Task: estimate the hybrid DFT (HSE06) result for wurtzite InN (P63mc).
Answer: calculated energy band gap 0.55 eV
In experiments on it, the band gap is 0.7 eV (photoluminescence).

Task: estimate the revPBE result for cubic Hf3SiO8 (No. 215).
Answer: volume per atom 10.8 Å³/atom

Q: What does MACE-MPA-0 (machine-learned potential) give for CoNiCu (I4mm)?
A: The isotropic shear modulus μ (Hill approximation) is 78.42 GPa, the VRH-averaged elastic modulus E is 204.2 GPa, the elastic stiffness constant C11 is 301.0 GPa, the elastic stiffness constant C12 is 76.22 GPa, the elastic stiffness constant C13 is 135.8 GPa and the elastic stiffness constant C33 is 246.2 GPa.

Q: What does r2SCAN+SOC give for HfMo5N6 (P-31m)?
A: The near-Fermi-level density of states (DOS, window half-width ≈ 0.4 eV) is 0.465 states/eV per atom.

Task: estimate the DFT (PBE) result for rhombohedral ordered Mg0.2Zn0.8O (No. 160).
Answer: lattice constant a 3.272 Å, cell length c 39.96 Å, mass density 4.919 g cm⁻³, mean nearest-neighbour (NN) spacing 1.999 Å, minimum distance from Mg to its nearest neighbors 1.987 Å and distance from magnesium to the furthest atom in its first coordination sphere 1.992 Å

Task: estimate the DFT (PBE) result for ZrPtSi (Pnma) (+1.8% shear strain between [001] and [010]) (remark: without LO-TO splitting).
Answer: ω_max(Γ) 371 cm-1

Task: estimate the PET-MAD-S 1.6 (machine-learned potential) result for α-Ga2O3 (at 1.5 GPa).
Answer: volume per atom 9.6 Å³/atom
In the lab, Ga2O3 (C2/m) at ambient pressure shows a volume of 10.44 Å³/atom (273 K, diffraction).

Task: estimate the PW91 result for wurtzite SiGe (P63mc) (+1% uniaxial strain along [1-100]) (remark: without LO-TO splitting).
Answer: ω_max(Γ) 396 cm-1
Experiment gives Si0.5Ge0.5 (diamond-type random alloy, Fd-3m) a highest zone-centre phonon of 490 cm⁻¹ (film, 300 K, Raman scattering).

Task: estimate the DFT (PBEsol) result for trigonal ordered In0.5Ga0.5As (No. 156).
Answer: volume per atom 25.4 Å³/atom

Task: estimate the DFT (r2SCAN) result for orthorhombic Fe4O5 (No. 63) (remark: doubtful).
Answer: volume per atom 9.9 Å³/atom
Experiment gives Fe4O5 (Cmcm) a volume of 9.94 Å³/atom (diffraction).

Q: What does DFT (PBEsol) give for tetragonal Mg2SnSiN4 (No. 82) (-2% biaxial strain in the (001) plane)?
A: The effective mass of electrons is 0.26 m0.

Q: What does MACE-MPA-0 (machine-learned potential) give for orthorhombic WCr3O8 (No. 65)?
A: The bulk modulus B_0 is 188 GPa.

Q: What does DFT (r2SCAN) give for WMoGeSi3 (Cm)?
A: The calculated energy band gap is 0.00 eV.

Q: What does DFT (r2SCAN) give for rock-salt KCl (Fm-3m)?
A: The volume per atom is 31.1 Å³/atom.
Experimentally, it has a volume of 31.08 Å³/atom (298 K, diffraction).

Task: estimate the DFT (PBE) result for rutile GeO2 (P42/mnm) (+1.5% biaxial strain in the (001) plane, other dimensions held) (remark: doubtful).
Answer: mean electronic dielectric constant ε_∞ 4.735 and isotropically averaged refractive index n(λ → ∞) 2.176
As measured, unstrained GeO2 (P42/mnm) has an electronic permittivity of 4.1 (in the basal plane). As measured, unstrained GeO2 (tetragonal, rutile, P42/mnm) has a refractive index of 2.05.

Q: What does MACE-MPA-0+D3(BJ) (machine-learned potential) give for vacancy-ordered double perovskite Cs2TeI6?
A: The volume per atom is 45.3 Å³/atom.

Task: estimate the rev-vdW-DF2 result for hexagonal PbZnSSe (No. 187).
Answer: mass density 5.158 g cm⁻³, mean nearest-neighbour (NN) spacing 2.522 Å, lattice constant a 4.663 Å, cell length c 13.12 Å and mean Zn-site bond distance (CN = 4) 2.613 Å

Q: What does PET-MAD-S 1.6 (machine-learned potential) give for triclinic AgGeF6 (No. 2) (remark: without LO-TO splitting)?
A: The ω_max(Γ) is 672 cm-1.

Q: What does PET-OMAD-S (machine-learned potential) give for Y3CuAg2Mg3 (Amm2) (remark: without LO-TO splitting)?
A: The ω_max(Γ) is 283 cm-1.

Task: estimate the DFT (PBE) result for hexagonal diamond Si (-1.2% uniaxial strain along [1-100]) (remark: without LO-TO splitting).
Answer: ω_max(Γ) 504 cm-1
When unstrained Si (4-layer polytype, P63/mmc) is measured, the highest zone-centre phonon is 516 cm⁻¹ (powder, Raman at room temperature).

Q: What does rev-vdW-DF2 give for tetragonal MgGeSn4O6 (No. 99) (at 4.5 GPa)?
A: The lattice constant a is 3.808 Å, the cell length c is 12.49 Å, the mass density is 6.122 g cm⁻³, the mean nearest-neighbour (NN) spacing is 2.131 Å, the minimum distance from O to its nearest neighbors is 1.964 Å and the distance from oxygen to the furthest atom in its first coordination sphere is 2.243 Å.

Task: estimate the DFT (LDA) result for Sn3C2Ge (P3m1).
Answer: volume per atom 19.3 Å³/atom

Q: What does PW91 give for SnZnTe2 (P-6m2)?
A: The effective mass of electrons is 0.13 m0.

Q: What does DFT (PBEsol) give for orthorhombic Cu5In (No. 25)?
A: The near-Fermi-level density of states (DOS, window half-width ≈ 0.4 eV) is 0.302 states/eV per atom.